Simulation summary

formula; space group; system; method; remark; result; observed
NiPS3; C2/m; +1% biaxial strain in the (001) plane; HSE06; -; "calculated direct gap E_g,dir 2.942 eV; highest spin moment of any atom 1.475 μ_B"; "unstrained NiPS3 (monoclinic layered honeycomb, C2/m): ordered moment 1.05 μB (for Ni, quoted from earlier experiment); unstrained NiPS3 (monoclinic, C2/m): optical gap 1.6 eV"
Hf4CN3; Cmmm; +0.5% biaxial strain in the (001) plane; PET-MAD-S 1.6 (machine-learned potential); -; "E_strain 0.840 meV per atom; average in-plane stress (tensile positive) 2.252 GPa"; -
orthorhombic La1 Nb1 O6 Pb2; Pmm2; -; r²SCAN+rVV10; -; enthalpy of formation -2.46 eV atom⁻¹; -
Mn3IrN; Pm-3m; +1% biaxial strain in the (001) plane, other dimensions held; LAK; doubtful; density of states within about 0.2 eV of the Fermi energy 1.301 states/eV per atom; -